r²SCAN run on Cs2LiAlF6 [R-3m, rhombohedral] finished: volume = 15.4 Å³ per atom
GGA-PBEsol run on AcTh2N3 [Immm, orthorhombic] finished: magnetic moment = 0.00 μB per atom
r²SCAN run on CaAuGe [P63/mmc, hexagonal] finished: volume = 22.5 Å³ per atom; vs measured: CaAuGe (Pnma): volume = 20.76 Å³/atom (diffraction)
r²SCAN run on ScNb2Zn2 [I4/mmm, tetragonal] (remark: the magnetic order is undecided) finished: magnetic moment = 0.00 μB per atom
r²SCAN run on Ba3AgS3Cl [R3m, rhombohedral] finished: density = 4.31 g/cm³, energy above competing phases = 74 meV/atom, cohesive energy = 4.41 eV/atom
r²SCAN+rVV10 run on NaCl-type CuBr finished: density = 6.34 g/cm³, energy above competing phases = 174 meV/atom, cohesive energy = 2.99 eV/atom; vs measured: CuBr (F-43m): cohesive energy = 557 kJ/mol (heats of formation); CuBr (zincblende, F-43m): density = 5.169 g/cm³ (single crystal, 300 K, X-ray density)
r²SCAN run on Zr4ON3 [Pm-3m] finished: magnetic moment = 0.00 μB per atom
r²SCAN+rVV10 run on Sr2H3I [P-3m1, trigonal] finished: lowest optical vibration at Γ = 77 cm⁻¹, highest vibration at Γ, with the longitudinal shift = 1043 cm⁻¹, mean frequency of the polar vibrations = 159 cm⁻¹
r²SCAN run on ScZrN2 [P42/mmc, tetragonal] finished: magnetic moment = 0.00 μB per atom
r²SCAN run on LiRuPdGe [Pnma, orthorhombic] finished: magnetic moment = 0.00 μB per atom
r²SCAN run on Zr6CoAl2 [P-62m, hexagonal] finished: root-mean-square Fermi velocity = 3.11 10⁵ m/s, ratio of the highest to the lowest plasma frequency = 2.54
r²SCAN+rVV10 run on PbSnCl2F2 [Pmn21, orthorhombic] finished: density = 5.90 g/cm³, cohesive energy = 3.79 eV/atom
r²SCAN run on CeRu2Ga2B [P4/mmm, tetragonal] finished: formation energy = -0.66 eV per atom
r²SCAN run on RbNbWO6 [Imma, orthorhombic] (remark: without LO-TO splitting) finished: highest zone-center phonon = 957 cm⁻¹
r²SCAN+D4 run on TaO2Br [Cmcm, orthorhombic] finished: static dielectric constant = 49.1
linear response in PBEsol run on LaRh3B2 [P6/mmm, hexagonal] finished: electron-phonon coupling λ = 0.74; vs measured: electron–phonon coupling constant = 0.43 (hexagonal kagome-layered structure, by McMillan's formula, heat capacity with McMillan formula)